First-principles data

| crystal | space group | experimental value | theory | volume per atom [A^3/atom] |
|---|---|---|---|---|
| MgSc2Se | R-3m | - | r2SCAN | 23.0 |
| ordered Sc2Hf1.5Ti0.5Ir3 | Cm | - | r2SCAN | 18.6 |
| YCu2Ga2 | P4/nmm | - | PBEsol | 16.6 |
| InGaSb2 | P3m1 | - | LDA | 30.7 |
| Ra2LuMoO6 | Fm-3m | - | PBEsol | 14.5 |
| AuCu2Ag | P4/mmm | - | PBEsol | 14.1 |
| Li3AgO4 | Pmmm | - | SevenNet-l3i5 (machine-learned potential) | 12.6 |
| IrCo4Ni3 | P3m1 | - | PBEsol | 11.1 |
| BeCd2Te3 | Cmc2_1 | - | r2SCAN | 30.4 |
| Cs2AgCl7 | I4/mmm | - | PBEsol | 29.7 |
| Y2OBr2 | C2/m | - | r2SCAN+D3(BJ) | 25.4 |
| ZrTa3W8 | P3m1 | - | EAM (force field) | 18.0 |
| Ca4In2Ga2PN3 | I4mm | - | PBEsol | 18.8 |
| Ru5Pt4 | I4/mmm | - | r2SCAN | 14.3 |
| Sr2Ni6Sn | C2/m | - | SG4 | 16.4 |
| LaIrAs2 | R-3m | - | r2SCAN | 20.6 |
| Zr2Fe2Cu | C2/c | - | PBEsol | 15.0 |
| BaNi2Zn3 | Cmcm | - | SevenNet-l3i5 (machine-learned potential) | 18.2 |
| Sr3Pd6Sn3AsP2 | Fmm2 | - | r2SCAN | 21.1 |
| RuCo4Rh4 | Cm | - | MACE-MPA-0 (machine-learned potential) | 13.0 |
| γ-InSe | R3m | - | PET-MAD-S 1.6+D3(BJ) (machine-learned potential) | 29.2 |
| VPd2 | C2/m | VPd2 (Immm): volume = 14.18 Å³/atom (diffraction) | SevenNet-0 (machine-learned potential) | 14.6 |
| Cu2NiSn | P4/nmm | Cu2NiSn (Fm-3m): volume = 13.26 Å³/atom (diffraction) | r2SCAN | 13.5 |
| ordered Ba0.5Ca0.5MgBi2 | Imma | - | optPBE-vdW | 33.0 |
| TiZrS4 | C2/c | - | HSE06+D3 | 21.2 |
| Nb2CoSi2 | C2/m | - | r2SCAN | 14.1 |
| Sc2CoAs | Amm2 | - | PET-OMat-S (machine-learned potential) | 17.6 |
| ordered In0.2Ga0.8P0.2Sb0.8 | R3m | - | PBEsol | 28.0 |
| CaCO3 | P-1 | volume = 12.03 Å³/atom (295 K, diffraction) | r2SCAN | 12.0 |
| In4NP3 | P3m1 | - | PET-OMat-S+D3(BJ) (machine-learned potential) | 23.0 |
| Ca3Ni7Si2 | R-3m | - | r2SCAN | 14.6 |
| Mn2PtNi9 | Cmmm | - | PBEsol | 11.1 |